DFT results

* SnSi3C4 (P-43m), +1.6% uniaxial strain along [111], other dimensions held: DFT (LDA) mean distance to the closest neighbouring atom 1.931 angstrom, shortest Sn–X distance (X in the first shell) 2.097 angstrom, distance from Sn to its farthest first-shell neighbor 2.107 angstrom
* tetragonal Sr2HfTiO6 (I4/m, tetragonal): DFT-PBE formation energy per atom -3.29 eV per atom
* PdPtSbAs (P3m1): PET-MAD-S 1.6 (machine-learned potential) formation energy per atom -0.36 eV per atom
* hexagonal rhenium diboride, under an applied pressure of 2 GPa: DFT (r2SCAN) atomic volume 9.1 Å³ per atom; vs lab value: ReB2 (P63/mmc) at ambient pressure: volume 9.08 Å³/atom (diffraction)
* cubic MgZnSc4O8 (F-43m, cubic), +2.4% [001] uniaxial strain: WC hole effective mass (harmonic mean over directions) 1.143 m_e
* monoclinic BVO (P2/m, monoclinic): MACE-MPA-0 (machine-learned potential) (remark: doubtful: it relaxed to a cell whose proportions differ from the given one's by over 8%) atomic volume 12.9 Å³ per atom; vs lab value: BiVO4 (Pbcn): volume 13.51 Å³/atom (diffraction)
* TiMoN (I-4m2): LAK N(E) within ~0.2 eV of E_F 0.445 states/eV per atom
* orthorhombic W3Ge2Si4 (Fmm2, orthorhombic), +1.2% [010] uniaxial strain: SevenNet-l3i5 (machine-learned potential) energy difference ΔE with respect to the unstrained lattice 1.870 meV/atom, applied uniaxial stress (σ > 0 for tension) 3.488 GPa
* InAlPAs (P3m1): DFT-PBEsol formation energy per atom -0.33 eV per atom
* monoclinic Ti2NbCo4Al5 (Pm, monoclinic), ε_biax = -2.25% in the (100) plane: DFT-PBE theoretical VBM–CBM gap 0.00 eV
* tetragonal Ga5Sb4As (I-4m2, tetragonal): AM05 atomic volume 28.0 Å³ per atom
* orthorhombic ZrTiSi2 (Pmn21, orthorhombic): DFT (r2SCAN) (remark: doubtful: the average over energy may be far from the value at the Fermi level itself, and can even change the other way) N(E) within ~0.2 eV of E_F 0.267 states/eV per atom
* CuBeN (P21/c): PET-MAD-S 1.6 (machine-learned potential) compression modulus 145 GPa
* cubic Co8Au2Zn3 (I-43m, cubic): DFT-PBE net spin moment 0.97 μ_B/atom
* rhombohedral Ta5W2C7 (R-3m, rhombohedral): DFT-PBE elastic stiffness c33 558.6 GPa, elastic stiffness c44 216.2 GPa, Voigt-Reuss-Hill Poisson ratio ν_VRH 0.255, longitudinal wave speed c_L in a polycrystal 6.378 km/s, polycrystalline shear wave velocity 3.659 km/s, Θ_D (elastic) 544.1 K
* HfSnSe2Te2, nanosheet, lattice parameters set to HfTiSe2Te2 values: DFT (LDA) N(E) within ~0.2 eV of E_F 0.266 states/eV per atom
* tetragonal Ti2WMoAl12 (P4/mmm, tetragonal): DFT-PBEsol lattice parameter a 3.790 angstrom, unit cell dimension c 16.82 angstrom, density 4.807 g/cc, mean distance to the closest neighbouring atom 2.680 angstrom
* monoclinic VPtSe2Te2 (P2/m, monoclinic): rev-vdW-DF2 formation energy per atom -0.36 eV per atom
* In2SbF, nanosheet: hybrid DFT (HSE06) theoretical smallest direct gap 1.415 eV
* CoCu (P-6m2): DFT (r2SCAN) N(E) within ~0.2 eV of E_F 0.580 states/eV per atom, average band velocity magnitude at E_F 4.892 10⁵ m/s, spin polarization ratio near the Fermi energy -53.70 %, largest single-site spin moment (m_max) 1.982 Bohr magnetons
* Na3CaYSe4 (P-43m): PET-OMat-S (machine-learned potential) (remark: without LO-TO splitting) highest optical phonon frequency at Γ 254 cm^-1
* trigonal VZrSSe3 (P3m1, trigonal): rev-vdW-DF2 N(E) within ~0.2 eV of E_F 0.447 states/eV per atom, spin polarization ratio near the Fermi energy 65.61 %, largest single-site spin moment (m_max) 1.197 Bohr magnetons
* Ga3Al2Sb5 (Imm2): SevenNet-0 (machine-learned potential) atomic volume 30.2 Å³ per atom
* SnGeTe2 (Pmn21), at 4 GPa: DFT-PBEsol DOS at E_F 0.075 states/eV per atom
* InAl2N3 (Cc), -2.25% biaxial strain in the (001) plane: HSE06@PBE theoretical smallest direct gap 3.493 eV
* copper(II) fluoride, nanosheet: DFT (r2SCAN) ionisation energy 8.07 eV
* orthorhombic MnFeCoNi (Amm2, orthorhombic): DFT-PBEsol (remark: doubtful: it includes the strain energy of another functional's geometry) formation energy per atom 0.07 eV per atom
* layered LiCoO2 (R-3m), -1% biaxial strain in the (11-20) plane: DFT-PBEsol atomic volume 7.8 Å³ per atom; vs lab value: unstrained LiCoO2 (R-3m): volume 8.04 Å³/atom (298 K, diffraction)
* Mo5B2Si T2 phase, ε_biax = -1.2% in the (001) plane: DFT-PBEsol N(E) within ~0.4 eV of E_F 0.602 states/eV per atom, energy difference ΔE with respect to the unstrained lattice 5.413 meV/atom, average of the two in-plane principal stresses (tension taken as positive) -5.973 GPa
* orthorhombic TaWO5 (Amm2, orthorhombic): DFT (r2SCAN) N(E) within ~0.2 eV of E_F 0.421 states/eV per atom
* rhombohedral MnCo2TiO6 (R3, rhombohedral): PET-OMat-S (machine-learned potential) atomic volume 10.3 Å³ per atom
* GeSc4Te7 (P-3m1): rev-vdW-DF2 electron effective mass m* 0.59 m_e